Computed values

Calculations on Fe3Ni2Pt4 (C2/m, No. 12) with DFT-r2SCAN yield an elastic constant (C46) of 1.3 GPa.
Calculations on RhAsS (P213, No. 198) with DFT-r2SCAN yield a nearest neighbours (As–S) of 2.29 Å and a nearest neighbours (Rh–S) of 2.42 Å.
Calculations on Na3ScCr2S6 (C2/m, No. 12) with r²SCAN shifted to the HSE06 gap yield an onset of direct absorption at 1 per μm of 2.85 eV, a calculated onset above band gap of 0.18 eV, an onset of direct absorption at 10 per μm of 2.96 eV, a direct absorption at 589 nm of 0.00 per μm and an efficiency of an ideal solar cell 0.5 μm thick by direct absorption of 5.8 %.
Calculations on YZr4S8 (R-3m, No. 166) with DFT-r2SCAN yield a resistivity times mean free path along worst axis of 81.5 ×10⁻¹⁶ Ω m².
Calculations on Zr3NiIr2In2Al (Amm2) with DFT-r2SCAN yield a shear modulus of 61.6 GPa, a Young's modulus of 163 GPa, a Poisson ratio of 0.32, a density of 10 g/cm³, a hydrostatic bulk modulus of 149 GPa and a universal anisotropy index of 2.0.
Calculations on KGdMnTe3 (Cmcm, No. 63) with r²SCAN+rVV10 yield a largest spin moment within a sphere of 7.03 μB and a best other order less best altermagnet of -10 meV per magnetic atom.
With r²SCAN+U, we obtain for FeGeO3 clinopyroxene (C2/c) a log moment slope with log volume of 0.02 and a hydrostatic bulk modulus of 119 GPa. In the lab, FeGeO3 (phase not stated) shows a bulk modulus of 90 GPa.
With DFT-r2SCAN, we obtain for Ta2NbAu (Cmmm, No. 65) an electrons per atom (filled shells, Ta 5d) of 4.0, a band centre from the Fermi level (filled shells, Ta 5d) of -1.88 eV, an electrons per atom (filled shells, Nb 4d) of 4.2, a band centre from the Fermi level (filled shells, Nb 4d) of -1.81 eV, an electrons per atom (filled shells, Au 5d) of 9.5 and a band centre from the Fermi level (filled shells, Au 5d) of -5.32 eV.
With DFT-r2SCAN, we obtain for ScPtGaGe (Amm2, No. 38) a quadrupole coupling size (Ge) of 18.1 MHz and a highest NQR line (Ge) of 2.91 MHz.
With r²SCAN+U, we obtain for FeInF6 (R-3) a gap slope with pressure of 16.4 meV/GPa, a calculated gap slope with log volume of -0.30 eV, a calculated least direct gap slope with log volume of -0.43 eV, a log moment slope with log volume of -0.01 and a hydrostatic bulk modulus of 18.5 GPa.
Calculations on LaY2ZrN4 (P2/m, No. 10) with DFT-r2SCAN yield a wavelength (dip in reflectance) of 720 nm and a reflectance (dip in reflectance) of 2 %.
With r²SCAN + spin-orbit coupling, we obtain for Fr4Ca3H10 (I4/mmm) a r2SCAN gap with the coupling of 3.14 eV.
Calculations on SrBiGaO4 (Cmcm, No. 63) with r²SCAN shifted to the HSE06 gap yield an onset of direct absorption at 1 per μm of 3.80 eV, a calculated onset above band gap of 0.86 eV, an onset of direct absorption at 10 per μm of 3.85 eV, a direct absorption at 589 nm of 0.00 per μm and an efficiency of an ideal solar cell 0.5 μm thick by direct absorption of 0.2 %.
Calculations on Mg3Cu2Ga9 (Immm, No. 71) with DFT-r2SCAN yield an interband ε2 (0.5 eV) of 63, an interband ε2 (0.75 eV) of 67, an interband ε2 (1 eV) of 67, an interband ε2 (1.25 eV) of 49, an interband ε2 (1.5 eV) of 47 and an interband ε2 (2 eV) of 35.
Calculations on Hf2PtZn (P4/mmm) with DFT-r2SCAN yield a resistivity times mean free path along worst axis of 12.9 ×10⁻¹⁶ Ω m².
Calculations on KRaLaWO6 (F-43m, No. 216) with DFT-r2SCAN yield a volume of 16 Å³/atom.
Calculations on Mg4RuIrGe2 (P-6m2, No. 187) with DFT-r2SCAN yield a plasma frequency of 4.98 eV, a rms Fermi velocity of 5.51 ×10⁵ m/s, a resistivity times mean free path of 13.2 ×10⁻¹⁶ Ω m², a lowest plasma frequency of 2.36 eV, a highest plasma frequency of 5.87 eV and a resistivity times mean free path along best axis of 10.6 ×10⁻¹⁶ Ω m².
With DFT-r2SCAN, we obtain for SrZr(AsO4)2 (P-3m1, No. 164) an energy above hull of 46 meV/atom, a cohesive energy of 5.34 eV/atom and a density of 4.15 g/cm³.
With DFT-r2SCAN, we obtain for SrHfNi10 (Pmmm) a site moments (Sr) of -0.04 μB and a site moments (Hf) of -0.10 μB.
Calculations on RbLuBeF6 (P21/m, No. 11) with DFT-r2SCAN yield an energy above hull of 0.0 meV/atom, a cohesive energy of 5.43 eV/atom and a density of 5.32 g/cm³.
Calculations on YAg (Pm-3m, No. 221) with DFT-r2SCAN yield a formation energy of -0.3 eV/atom. Experimentally, YAg (Pm-3m) has a formation enthalpy of -53.6 kJ/mol.
With DFT-r2SCAN, we obtain for Li4TaN3 (Ibca, No. 73) an electron density of states mass of 1.7 m_e, an effective density of conduction states at 300 K of 5.7e+19 per cm³, a distance to the next conduction band of 0.13 eV, a hole mass of 2.7 m_e, a hole density of states mass of 4.4 m_e and an effective density of valence states at 300 K of 2.3e+20 per cm³.
With r²SCAN+rVV10, we obtain for Tl3Ce3VSe8 (R-3m, No. 166) a calculated band gap of 0.0 eV.
Calculations on BaSrF2 (R-3m, No. 166) with DFT-r2SCAN yield a mean Bader basin volume (Ba) of 30.3 Å³, a mean Bader basin volume (Sr) of 38.6 Å³ and a mean Bader basin volume (F) of 17.2 Å³.
Calculations on K3MnBr5 (I4/mcm, No. 140) with r²SCAN+U+rVV10 yield a volume of 32 Å³/atom.
With DFT-r2SCAN, we obtain for LaCuGa2 (Cmmm, No. 65) a bulk modulus of 83 GPa.
Calculations on Rb3La(PO4)2 (P-3m1, No. 164) with DFT-r2SCAN yield an electrons per atom (filled shells, Rb 4p) of 6.0, a band centre from the valence band top (filled shells, Rb 4p) of -9.12 eV, an electrons per atom (filled shells, La 5d) of 1.2, a band centre from the valence band top (filled shells, La 5d) of -3.57 eV, an electrons per atom (filled shells, La 4f) of 0.2 and a band centre from the valence band top (filled shells, La 4f) of -2.31 eV.
Calculations on MgO6H12I8 (P-1, No. 2) with r²SCAN+rVV10 yield an energy above hull of 0.0 meV/atom, a cohesive energy of 3.08 eV/atom, a density of 3.69 g/cm³ and a formation energy with spin-orbit coupling of -0.908 eV/atom. Experiment gives it a density of 3.4 g/cm³ (single crystal).
Calculations on C11H12ClF3N2O2RuS (P-1, No. 2) with r²SCAN+rVV10 yield an energy above hull of 358 meV/atom, a cohesive energy of 4.66 eV/atom and a density of 2.03 g/cm³.
With DFT-r2SCAN, we obtain for Y2IrCu2 (C2/m, No. 12) a states at the Fermi level of 0.49 per eV per atom.
Calculations on Nb2Cu (Fmmm, No. 69) with DFT-r2SCAN yield a shear modulus of 41.9 GPa, a Young's modulus of 116 GPa, a Poisson ratio of 0.38, a density of 8.67 g/cm³, a hydrostatic bulk modulus of 155 GPa and a universal anisotropy index of 1.8.
With DFT-r2SCAN, we obtain for ZrTiTe (Pnma) an interband ε2 (3 eV) of 13 and an interband ε2 (5 eV) of 7.5.